## ScAlGa2N4 (space group R3m, no. 160), +0.8% (0001) biaxial strain
GGA-PBE results
ε(0): 61.6

## CdZnS2 (space group P3m1, no. 156), -4.5% (0001) biaxial strain
r²SCAN results
ε(0): 8.6

## marcasite-type OsP2 (space group Pnnm, no. 58), [010] axis strained uniaxially by +0.8%
GGA-PBE results
remark: doubtful
ε(0): 30.3

## PbSi2N4 (space group I-42d)
GGA-PBE results
remark: doubtful
ε(0): 17.1

## paratellurite (TeO2), -1.6% (001) biaxial strain
GGA-PBE results
ε(0): 23.6
lab value: unstrained TeO2 (P41212): static permittivity = 23.4 (single crystal, 298 K)

## GeO2 (space group I41/amd)
GGA-PBEsol results
ε(0): 11.7
lab value: GeO2 (P42/mnm): static permittivity = 14.5 (single crystal, in the basal plane, infrared reflectance)

## cristobalite-type BPO4, -1.5% [110] uniaxial strain, lateral dimensions fixed
r²SCAN results
ε(0): 4.8

## rutile (TiO2), -3% biaxial strain parallel to (001), zero out-of-plane strain
GGA-PBEsol results
ε(0): 114.0
lab value: unstrained TiO2 (rutile, P42/mnm): static permittivity = 173 (single crystal, along the principal crystal axis)

## 4H-ZnS, starting from P63mc structure 2
GGA-PBE results
ε(0): 9.3
lab value: ZnS (F-43m): static permittivity = 8.9 (300 K, oscillator fit to infrared reflectivity)

## β-Si3N4
GGA-PBEsol results
ε(0): 8.1
lab value: static permittivity = 7.9 (ceramic, hot-pressed, at 10 GHz)

## Ga4P3As (space group Amm2, no. 38), at 3 GPa
GGA-PBE results
ε(0): 13.0

## wurtzite MgO (space group P63mc, no. 186), at 3 GPa
GGA-PBEsol results
ε(0): 6.8
lab value: MgO (cubic, Fm-3m) at ambient pressure: static permittivity = 9.65 (298 K)